MS2 gives orthorhombic WMo₂Si₆ (C222) (remark: doubtful: so small a gap may close between the k-points) a theoretical band gap E_g of 0.09 eV. r2SCAN meta-GGA predicts that Sc8AlGaN10 (P-1) has a theoretical band gap E_g of 0.75 eV. When Cs2SnBr2I4 (alloy, Fm-3m) is measured, the optical gap is 1.4 eV (film, UV-vis-NIR absorption edge). HSE06@PBE gives the (110) surface of Cs2SnBr2I4 (Imm2) (19.8 Å film) a theoretical band gap E_g of 1.21 eV. DFT-LDA predicts that a two-dimensional crystal of rhombohedral MnBiSbTe₄ (R3m) (2 layers) has a theoretical band gap E_g of 0.35 eV. When bulk TiSi2 (C49, Cmcm) is measured, the band gap is 0 eV (metallic, no gap). DFT-LDA predicts that C49-titanium disilicide(100) (5.3 Å film) has a theoretical band gap E_g of 0.00 eV. DFT-LDA gives tetragonal TiTaC₂ (P4/mmm) a theoretical band gap E_g of 0.00 eV. HSE06 hybrid DFT gives the (100) surface of HfZrO4 (Cmmm) (10.3 Å film) a theoretical band gap E_g of 4.16 eV. PW91 gives orthorhombic Cs₂Se₃(100) (Cmc2₁) (4.1 Å film) a theoretical band gap E_g of 1.41 eV. vdW-DF-cx gives P2-type sodium cobalt oxide(11-20) (5.9 Å film) a theoretical band gap E_g of 0.00 eV. HSEsol predicts that tetragonal Mg₃ZnO₄(110) (P4/mmm) (6.3 Å film) has a theoretical band gap E_g of 3.90 eV. HSEsol gives a two-dimensional crystal of rhombohedral SnBiSbTe₄ (R3m) (2 layers) a theoretical band gap E_g of 0.65 eV. Measurements on bulk PdP2 (C2/c) find a band gap of 0.65 eV. HSE06@PBE predicts that monoclinic palladium diphosphide(100) (C2/c) (5.9 Å film) (remark: doubtful: the step to a band edge, which was taken from another method's bands, may not hold here) has a theoretical band gap E_g of 0.48 eV. Experiment gives bulk CaI2 (P-3m1) a band gap of 6.0 eV. HSE06@PBE predicts that orthorhombic calcium iodide(001) (Pnnm) (9.1 Å film) has a theoretical band gap E_g of 4.80 eV. PBE0@PBE gives a two-dimensional crystal of trigonal Mg₂H₂O₃ (P-3m1) (3 layers) a theoretical band gap E_g of 5.00 eV. GW (G₀W₀@PBE) predicts that orthorhombic bismuth oxyselenide (Fmmm) has a theoretical band gap E_g of 0.97 eV. HSE06@PBE gives the (11-20) surface of Cd2ZnTe3 (P3m1) (9.2 Å film) a theoretical band gap E_g of 2.12 eV. HSE06@PBE predicts that Mg2Br3Cl (Cm) has a theoretical band gap E_g of 5.78 eV. r²SCANh predicts that monoclinic cadmium pyrovanadate (C2/m) has a theoretical band gap E_g of 3.61 eV. PBE+D3(BJ) gives a two-dimensional crystal of monoclinic In₂Ga₂SSe₃ (Cm) (1 layer) a theoretical band gap E_g of 1.76 eV. Experimentally, CuInS2 (I-42d) has a band gap of 1.53 eV (chalcopyrite, 300 K). revPBE predicts that roquesite (copper indium sulfide) (remark: doubtful: so small a gap may close between the k-points) has a theoretical band gap E_g of 0.09 eV. Experimentally, As2Se3 (P21/c) has a band gap of 1.99 eV (an indirect gap, at 10 K, by electroabsorption, on a single crystal). PBE+D4 predicts that a sheet of As2Se3 (P21/c) (2 layers) has a theoretical band gap E_g of 1.09 eV. PBE+D3(BJ) predicts that orthorhombic GaAl₂PAs₂(010) (Imm2) (12.0 Å film) has a theoretical band gap E_g of 1.17 eV. HSE06@PBE predicts that trigonal AlGa₂As₃(11-20) (P3m1) (6.0 Å film) has a theoretical band gap E_g of 0.94 eV. HSE03 gives trigonal In₃P₂As (P3m1) a theoretical band gap E_g of 0.86 eV.